First-principles data

When orthorhombic NiPdCoFe (Pmmm, no. 47) is calculated with DFT (PBEsol), the total magnetic moment per atom is 1.4 μB/atom. When Fe0.25Co0.25Ni0.25Pd0.25 (alloy, Fm-3m) is measured, the saturation moment per atom is 1.478 μB (magnetization isotherm at 50 K).
When monoclinic Zn6SSe5 (Cm, no. 8) is calculated with DFT (PBE), the directionally averaged hole effective mass (harmonic mean) is 0.242 mₑ.
We ran PET-MAD-S 1.6 (machine-learned potential) on tetragonal ordered Sn0.75Si0.125Ge0.125 (P-4m2, no. 115) ((1+1) SL) and found that its compression modulus is 46 GPa.
We ran DFT (r2SCAN) on monoclinic Al2ScYN4 (Cm, no. 8) and found that its directionally averaged hole effective mass (harmonic mean) is 0.556 mₑ.
We ran r2SCAN+rVV10 on an isolated sheet of Bi2PbTe4 (two monolayers in the same orientation, tellurium above tellurium) and found that its ionization energy is 5.5 eV.
When an isolated sheet of Sb2SeTe2 (parallel-stacked bilayer, Se on top of Te) is calculated with PBE+D3(BJ) (remark: doubtful), the ionization energy is 4.4 eV.
When trigonal AlBP2 (P3m1, no. 156) is calculated with DFT (PBEsol), the calculated density is 2.623 g/cm^3, the avg. NN distance rNN is 2.080 Å, the unit-cell parameter a is 3.488 Å, the c lattice constant is 5.992 Å and the mean Al–neighbor distance (4 nearest neighbors) is 2.290 Å.
We ran DFT (PBE) on monoclinic Ni2PtIrGeSi3 (Pm, no. 6) ((2+2) SL) and found that its computed E_gap is 0.0 eV.
When monoclinic Ti2ZrHfSi2Ge2 (Pm, no. 6) ((2+2) SL) is calculated with PET-MAD-S 1.6 (machine-learned potential), the mean atomic volume is 17 Å³ per atom.
We ran DFT (PBE) on trigonal PtCs2C2 (P-3m1, no. 164) and found that its mean atomic volume is 30 Å³ per atom. Measurements on it find a volume of 28.71 Å³/atom (diffraction).
We ran PET-OMat-S+D3(BJ) (machine-learned potential) on SrCaH4 (P4/mmm) (1 + 1 superlattice) and found that its Hill shear modulus is 32.64 GPa, its Young's modulus (Voigt–Reuss–Hill average) is 76.98 GPa, its νH is 0.179, its polycrystalline longitudinal elastic wave velocity vl is 5.775 km s⁻¹, its transverse sound velocity vt of the polycrystalline aggregate is 3.610 km s⁻¹ and its Debye characteristic temperature from elastic data is 484.9 K.
We ran PET-OMAD-S+D3(BJ) (machine-learned potential) on HfSeS (P3m1) (1 + 1 superlattice) and found that its compression modulus is 45 GPa.
We ran rev-vdW-DF2 on orthorhombic ordered Hf0.5Ti0.5Si (Pmc2_1, no. 26) ((3+3) SL) and found that its electronic density of states near the Fermi level (within about 0.4 eV) is 0.363 states/eV per atom.
When an isolated sheet of MoSe2 (bilayer, 180° twist, Se on top of Mo) is calculated with DFT (r2SCAN), the electron affinity χ is 4.0 eV.
When monoclinic V2WTiO8 (P2, no. 3) ((1+1) SL) is calculated with DFT (r2SCAN), the total magnetic moment per atom is 0.3 μB/atom.
When an isolated sheet of PtS2 (untwisted bilayer, S over a subsurface S site of the other layer) is calculated with rev-vdW-DF2, the computed E_gap is 0.9 eV.
We ran rev-vdW-DF2 on PdBrCl (R3m) (1 + 1 superlattice) and found that its computed E_gap is 0.0 eV.
When a sheet of InSe (two layers, turned 180°, Se over Se) is calculated with DFT (LDA), the electron affinity χ is 4.6 eV.
When orthorhombic TiHfLaKO6 (Pmm2, no. 25) ((2+2) SL) is calculated with optB88-vdW (remark: doubtful), the directionally averaged hole effective mass (harmonic mean) is 1.855 mₑ.
When trigonal GaAgTe2 (P3m1, no. 156) is calculated with DFT (PBEsol), the ΔEf is -0.1 eV atom⁻¹. Measurements on GaAgTe2 (I-42d) find a formation enthalpy of -119.6 kJ/mol (298 K, EMF).
When tetragonal Zn4TeSeS2 (P-4m2, no. 115) ((1+1) SL) is calculated with DFT (PBE), the ΔEf is -0.7 eV atom⁻¹.
When an isolated sheet of ordered In0.5Ga0.5Se (bilayer, parallel stacking, Se above a hollow site) is calculated with PBE+D3(BJ), the interlayer binding energy of the bilayer is 0.295 J/m².
We ran DFT (LDA) on an isolated sheet of NbS2 and found that its WF is 6.3 eV.
We ran SCAN on trigonal WTaCN (P3m1, no. 156) ((3+3) SL) and found that its electronic density of states near the Fermi level (within about 0.4 eV) is 0.368 states/eV per atom.